Calculated properties

When rhombohedral calcium palladium oxide CaPdO$_3$ in R$\bar{3}$, #148 is calculated with PET-OMat-S (machine-learned potential), the Voigt–Reuss–Hill shear modulus is 52.52 GPa, the VRH Young's modulus is 138.4 GPa, the elastic modulus C$_{11}$ is 204.9 GPa, the elastic modulus C$_{12}$ is 125.6 GPa, the elastic modulus C$_{13}$ is 80.72 GPa and the elastic modulus C$_{33}$ is 172.1 GPa.
When hcp Ni in P63/mmc is calculated with HISS, the mean atomic volume is 12.1 Å³ per atom. Experiment gives Ni (Fm-3m) a volume of 10.94 Å³/atom (diffraction).
We ran LDA on CdAs2PbO6 in R3 and found that its hole effective mass (harmonic mean over directions) is 3.155 m₀.
When orthorhombic ordered Cd$_{0.2}$Zn$_{0.8}$Se$_{0.8}$Te$_{0.2}$ in Imm2, #44 is calculated with GGA-PBEsol, the enthalpy of formation is -0.58 eV/atom.
When rhombohedral MgLaPd$_2$ intermetallic in R$\bar{3}$m, #166 is calculated with LDA, the DOS within ~0.2 eV of E$_F$ is 0.469 states/eV per atom and the mean magnitude of the group velocity on the Fermi surface is 5.127 10⁵ m/s.
We ran PET-OMAD-S (machine-learned potential) on tetragonal ZrSrO$_2$S in P4mm, #99 and found that its mean atomic volume is 18.0 Å³ per atom.
When monoclinic V$_2$ZrS$_5$Se in Cm, #8 is calculated with r2SCAN+rVV10, the net magnetization is 0.24 μB per atom.
When orthorhombic francium potassium bromide FrK$_4$Br$_5$ in Immm, #71 (uniaxially strained by +2.4% along [010]) is calculated with r²SCAN, the mean atomic volume is 40.3 Å³ per atom.